Simulation summary

At the PBEsol level, InCuSTe (space group I2_12_12_1, #24) shows a formation energy of -0.32 eV/atom.

According to PBE, CdTe (cadmium(II) telluride) (space group Fm-3m, #225) (constrained to the MnTe lattice) (remark: doubtful) has a density of states within about 0.2 eV of the Fermi level of 0.398 states/eV per atom.

At the PBE level, Al9Sr5 (space group R-3m, #166) (-2% biaxial strain parallel to (0001)) shows a lattice constant a of 5.749 Å, a lattice constant c of 36.07 Å, a density of 3.286 g/cm³, a mean distance to the nearest neighbour of 2.976 Å, a shortest distance from Al to its first shell of neighbours of 2.715 Å and a longest distance from Al to its first shell of neighbours of 3.411 Å. In the lab, unstrained Al9Sr5 (R-3m) shows a = 5.881, c = 35.71 Å (diffraction).

At the WC level, Nb2Ta3C5 (space group C2/m, #12) shows a density of states within about 0.2 eV of the Fermi level of 0.344 states/eV per atom.

At the PBEsol level, a two-dimensional (2D) nanosheet of SnGe5O3Se3 shows a hole mass (harmonic mean over directions) of 0.734 m_e.

At the PBEsol level, CdZn4Se5 (space group I-4m2) (-3% biaxial strain in the (100) plane, other dimensions held) shows a mean distance to the nearest neighbour of 2.412 Å, a shortest distance from Se to its first shell of neighbours of 2.390 Å and a longest distance from Se to its first shell of neighbours of 2.565 Å.

At the LDA level, orthorhombic germanium(II) telluride shows a volume of 25.9 Å³/atom. As measured, GeTe (Fm-3m) has a volume of 27.27 Å³/atom (diffraction).

According to revPBE, wurtzite gallium monoarsenide (uniaxial strain ε = -2.25% along [11-20]) has a volume of 24.6 Å³/atom. When unstrained GaAs (F-43m) is measured, the volume is 22.59 Å³/atom (diffraction).

At the PBEsol level, TaP (tantalum monophosphide) (space group Fm-3m, #225) shows a longitudinal speed of sound in a polycrystal of 5.291 km/s, a transverse speed of sound in a polycrystal of 2.744 km/s and an elastic Debye temperature of 364.6 K.

At the LAK level, InGa3Al2N6 (space group Pm) (+2% uniaxial strain along [010], other dimensions held) shows a calculated band gap of 2.24 eV.

According to PBE, CaMgOS (space group Pmmm) has a calculated band gap of 0.50 eV.

At the EAM (force field) level, D023 zirconium trialuminide shows a volume of 18.5 Å³/atom. Experimentally, ZrAl3 (I4/mmm) has a volume of 17.26 Å³/atom (diffraction).

According to MACE-MPA-0 (machine-learned potential), Zr4Zn3SnO12 (space group Im-3, #204) has a longitudinal speed of sound in a polycrystal of 6.696 km/s, a transverse speed of sound in a polycrystal of 3.344 km/s and an elastic Debye temperature of 480.6 K.

At the PET-OMAD-S (machine-learned potential) level, Nb3TaP4 (space group C2, #5) shows a formation energy of -1.08 eV/atom.

According to GFN1-xTB (tight binding), Ga2InBAs4 (space group Pm) has a lowest optical phonon at the zone centre (negative if imaginary) of -71.48 cm⁻¹.

At the LDA level, Nb2S5 (space group I4/mmm, #139) shows a volume of 33.1 Å³/atom.

According to PET-OMat-S (machine-learned potential), AlGaIn2As4 (space group P3m1, #156) has a shear modulus (Hill average) of 29.72 GPa, a Young's modulus (Hill average) of 75.22 GPa, an elastic constant C11 of 94.21 GPa, an elastic constant C12 of 36.73 GPa, an elastic constant C13 of 26.73 GPa and an elastic constant C33 of 113.2 GPa.

According to PBEsol0, AlLuLa2O6 (space group P-6m2, #187) has a calculated band gap of 5.50 eV.

According to PBEsol, NbTiC2 (space group R-3m, #166) has a lattice constant a of 3.096 Å, a lattice constant c of 15.13 Å, a density of 6.538 g/cm³ and a mean distance to the nearest neighbour of 2.179 Å.

According to PBEsol, GaNbO4 (gallium orthoniobate) (space group P-4m2, #115) (remark: doubtful: the cell is unstable against strain in DFT) has an elastic constant C11 of 379.8 GPa, an elastic constant C12 of 239.4 GPa, an elastic constant C13 of 80.63 GPa, an elastic constant C33 of 254.4 GPa and an elastic constant C44 of -82.49 GPa.

At the PBE level, AlGa6N7 (space group C2/m, #12) shows a calculated smallest direct gap of 0.997 eV.

At the LDA level, a two-dimensional (2D) nanosheet of GaS (gallium monosulfide) (remark: doubtful) shows an electron effective mass of 0.20 m_e.

At the PET-OMat-S (machine-learned potential) level, B2 NiMn shows a shear modulus (Hill average) of 49.28 GPa, a Young's modulus (Hill average) of 134.2 GPa, an elastic constant C11 of 184.1 GPa, an elastic constant C12 of 151.1 GPa, an elastic constant C44 of 98.37 GPa and a Poisson's ratio (Hill average) of 0.362.

At the LDA level, TiWS3Se (space group P3m1, #156) shows a density of states within about 0.2 eV of the Fermi level of 0.284 states/eV per atom.